With r2SCAN, we obtain for the (10-10) surface of Ba3AgN (P63/mmc) an E$_{vac}$ − E$_{F}$ of 2.6 eV.
With r2SCAN, we obtain for Al$_{4}$ZnAs$_{4}$Se (R3m, rhombohedral) a formation energy from the elements of -0.7 eV/atom.
With r2SCAN, we obtain for a (120)-oriented Nb$_{5}$Sb$_{4}$ surface (I4/m, tetragonal) an E$_{vac}$ − E$_{F}$ of 4.6 eV.
Calculations on HgHfF6 (R-3) with r2SCAN yield a magnetic moment per atom of 0.0 μB/atom.
With r2SCAN, we obtain for the (10$\bar{1}$0) face of MoGe$_{2}$ (molybdenum digermanide) (P6$_{2}$22, hexagonal) an E$_{vac}$ − E$_{F}$ of 4.3 eV.
Calculations on V$_{2}$Ca$_{3}$O$_{7}$ (Cmc2$_{1}$, orthorhombic) with r2SCAN+U, with HSE06's ε∞ yield a highest Γ-point phonon frequency including LO–TO splitting of 784 1/cm.
Calculations on TlBrCl (Fmm2, orthorhombic) with G0W0 with spin-orbit coupling yield a calculated band gap E$_{g}$ of 3.8 eV.
Calculations on ZnRhLa$_{2}$ (P2$_{1}$/m, monoclinic) with r2SCAN yield a formation energy from the elements of -0.6 eV/atom.
Calculations on BiAsTeSe$_{2}$ (R3m, rhombohedral) with HSE06 yield a calculated band gap E$_{g}$ of 0.5 eV.
With r2SCAN, we obtain for a (11$\bar{2}$3)-oriented Hg$_{5}$Se$_{4}$S surface (R3m, rhombohedral) a surface energy of 0.2 J/m^2.
Calculations on Mn4Co8Ga3Si (R-3m) with r2SCAN yield a compression modulus of 205 GPa.
With r2SCAN, we obtain for the (20-1) surface of MoGeAs (C2/m) an E$_{vac}$ − E$_{F}$ of 4.7 eV.
Calculations on Ru2Ge3 (Pbcn) with LDA yield a ρ$_{calc}$ of 9.51 g/cm³ and a decomposition energy ΔE$_{d}$ (compound minus competing phases) of -81 meV atom⁻¹. In the lab, Ru2Ge3 (Pbcn) shows a density of 9.23 g/cm³ (orthorhombic).
With r2SCAN+rVV10, against HSE06's band edges, we obtain for manganese substituting for titanium (MnTi) in Ti$_{3}$Pb$_{2}$O$_{8}$ (C2/m, monoclinic) an acceptor ionization energy ΔE$_{A}$ from the valence band edge of 1.91 eV.
Calculations on Bi$_{4}$Se$_{3}$S$_{3}$ (Pmc2$_{1}$, orthorhombic) with HSE06 yield a calculated minimum direct band gap of 1.70 eV.
With HSEsol, we obtain for V$_{8}$Zn$_{16}$Bi$_{7}$LuO$_{48}$ (P1, triclinic) a formation energy from the elements of -1.9 eV/atom.
Calculations on ZnCoFe4O8 (R3m) with r2SCAN (remark: the magnetic order is undecided) yield a magnetic moment per atom of 0.9 μB/atom. Experiment gives Co0.5Zn0.5Fe2O4 (alloy, Fd-3m) a saturation moment per atom of 0.8286 μB (nanostructure, 4 K, VSM to 10 T).
With LDA, we obtain for a (221)-oriented Ni$_{4}$LaSi surface (Cmmm, orthorhombic) (non-spin-polarized) an E$_{vac}$ − E$_{F}$ of 4.0 eV.
Calculations on NiCs$_{2}$As$_{2}$ (Cmcm, orthorhombic) with r2SCAN+rVV10 yield a V/N of 31 Å³/atom.
With r2SCAN+rVV10, we obtain for PdBa$_{12}$Na$_{15}$As$_{16}$ (Cm, monoclinic) a compression modulus of 35 GPa.
Calculations on rhombohedral elemental antimony with r2SCAN yield a ρ$_{calc}$ of 6.40 g/cm³, a decomposition energy ΔE$_{d}$ (compound minus competing phases) of -1 meV atom⁻¹, a cohesion energy of 2.55 eV/atom and a DOS at E$_{F}$ of 0.07 per eV per atom. In experiments on it, the density is 6.69 g/cm³ (grey) and the cohesive energy is 63.2 kcal/mol (enthalpy of atomization).
Calculations on a (101)-oriented Al$_{2}$PdTc surface (P4/mmm, tetragonal) with r2SCAN yield an E$_{vac}$ − E$_{F}$ of 4.4 eV.
Calculations on the (001) face of CaSc$_{2}$O$_{4}$ (calcium scandium oxide) (Pnma, orthorhombic) with r2SCAN (remark: on (001), O next to Sc, H to O and Sc) yield a ΔE‡(H$_{2}$O* dissociation, this run's XC functional) of 0.28 eV and a transition-state energy for H$_{2}$O dissociation with the trial's functional of -0.51 eV.
Calculations on Zn$_{2}$CdS$_{3}$ (Cmc2$_{1}$, orthorhombic) with r2SCAN yield a V/N of 21 Å³/atom.